Simulation summary

Mo2CaO4 [I41/amd, no. 141], +3.6% axial strain in the [100] direction by HSE06 → atomic volume 12 Å3/atom
Fe3Cd2Si [R-3m, no. 166], +1.6% (0001) biaxial strain by LDA → atomic volume 14 Å3/atom
AgCu5 [P-6m2, no. 187] by PET-OMAD-S (machine-learned potential) → atomic volume 12 Å3/atom
chalcopyrite cadmium germanium diphosphide by r2SCAN → atomic volume 22 Å3/atom; vs experiment: volume 22.15 Å³/atom (diffraction)
BiSeBr (bismuth selenide bromide) [P63mc, no. 186], +2.25% (0001) biaxial strain by rVV10 → atomic volume 33 Å3/atom
ZnTeO4 [P2/c, no. 13] by r2SCAN+D3(BJ)-ATM → atomic volume 11 Å3/atom
Pd4AuSn [C2/m], -1.5% uniaxial strain along [001] by r2SCAN+SOC → atomic volume 16 Å3/atom
Ti2N2O [C2/m] by BEEF-vdW → atomic volume 11 Å3/atom